Calculated properties

Formula	Space group	System	Theory	Remark	Result	experimental value
rhombohedral ZnAlAsSe	R3m	-	an optimally tuned hybrid (PBE-based, with a spin-orbit correction)	-	computed excess of the least direct gap over the band gap, by the optimally tuned hybrid 0.00 eV	-
Ag3AuS2	R-3m	-	DFT-r2SCAN	-	formation energy -0.10 eV/atom	-
monoclinic Sn₄SbSe₇	Cm	-	r²SCAN+rVV10	-	net magnetic moment 0.00 μB/atom	-
orthorhombic Ba₂In₂O₅	Ima2	-	DFT-HSE06	-	computed band gap 2.19 eV	optical gap = 2.94 eV (at an unstated temperature, by diffuse reflectance spectroscopy, on a polycrystal)
CuPt-ordered Ga₂AsP	R3m	-	DFT-HSE06	-	computed least direct gap 1.81 eV; computed band gap with spin-orbit coupling 1.71 eV; density 4.71 g/cm³; energy above competing phases 11 meV/atom	Ga2AsP (alloy, F-43m): band gap = 2.0 eV (300 K); GaP0.5As0.5 (alloy, F-43m): smallest direct gap = 2.04 eV (polycrystal, 1e+17 carriers per cm³, 300 K, electroreflectance)
cubic Co₂MnGe (331) surface	Fm3̄m	-	DFT-r2SCAN	-	work function 4.28 eV	-
tetragonal Ca₄YTe₅	I4/mmm	-	r²SCAN+rVV10	-	volume 31.1 Å³/atom	-
rhombohedral GaF₃	R3̄c	-	r²SCAN+rVV10	-	net magnetic moment 0.00 μB/atom	-
K2NaGaAs2	Ibam	-	r²SCAN+rVV10	-	volume 26.8 Å³/atom	volume = 27.31 Å³/atom (diffraction)
Na6MgCl8	Fm-3m	-	DFT-HSE06	-	computed least direct gap 6.57 eV; density 2.08 g/cm³; energy above competing phases -7 meV/atom	-
Sc3In5O12	Ia-3d	(110) surface	DFT-r2SCAN	-	ionization energy 6.67 eV	-
tetragonal Sr₂LaFe₂O₇	I4/mmm	-	r²SCAN+U	-	volume 12.7 Å³/atom	-
cubic CdIn₅S₈	F4̄3m	-	phonons alone in r²SCAN, at 300 K	-	mean free path of electrons at 300 K in r2SCAN, with any correction for spin-orbit coupling 2.9 nm; phonon-limited resistivity at 300 K in r2SCAN, with any correction for spin-orbit coupling 154.03 μΩ cm	-
orthorhombic Y₃Rh	Pnma	no spin	DFT-r2SCAN	-	volume 27.2 Å³/atom	-
orthorhombic Au₅ZnIn	Cmcm	-	DFT-r2SCAN	-	net magnetic moment 0.00 μB/atom	-
VCo4Ga3	I4/mmm	(001) surface	DFT-r2SCAN	-	surface energy 2.22 J/m2	-
cubic Co₂NbGa	F4̄3m	-	DFT-r2SCAN	-	bulk modulus 169 GPa	-
tetragonal TbFe₄Al₈	I4/mmm	-	DFT-r2SCAN	4f moments left out	net magnetic moment 0.54 μB/atom	-
monoclinic Zn₂TeS	Cm	-	derived from AMSET without the carriers' screening of phonons (r²SCAN's bands fitted to HSE06's, with spin-orbit coupling), and from the phonons' Boltzmann equation (r²SCAN+rVV10)	-	peak figure of merit with holes at 600 K for the lattice scaled from 300 K 0.128	-
rhombohedral V₃Mn₃Si₂ (101̄4) surface	R32	-	DFT-r2SCAN	-	surface energy 2.13 J/m2	-
triclinic AuIn₃O₆	P1̄	-	DFT-r2SCAN	-	density 8.56 g/cm³; energy above competing phases 31 meV/atom; cohesive energy 4.17 eV/atom	-
CsEr3Se5	Pnma	-	HSEsol	4f moments left out	net magnetic moment 0.00 μB/atom	-
monoclinic Mg₂HgTe₃	Cc	-	DFT-HSE06	-	computed least direct gap 2.07 eV; computed band gap with spin-orbit coupling 1.79 eV	-
monoclinic Er₂Te₄O₁₁	C2/c	temperature: 300	DFT-HSE06	-	lattice thermal conductivity in its best direction at 300 K by the Boltzmann equation in HSE06 2.82 W/(m K); mean lattice thermal conductivity with one isotope of each element at 300 K by the Boltzmann equation in HSE06 1.93 W/(m K); share of the heat-carrying phonons' scattering that is by four-phonon collisions at 300 K by the Boltzmann equation in HSE06 9.8 %; free path beyond which half of the heat is carried at 300 K by the Boltzmann equation in HSE06 22.2 nm; lattice thermal conductivity along a at 300 K by the Boltzmann equation in HSE06 2.44 W/(m K); lattice thermal conductivity along b at 300 K by the Boltzmann equation in HSE06 2.02 W/(m K)	-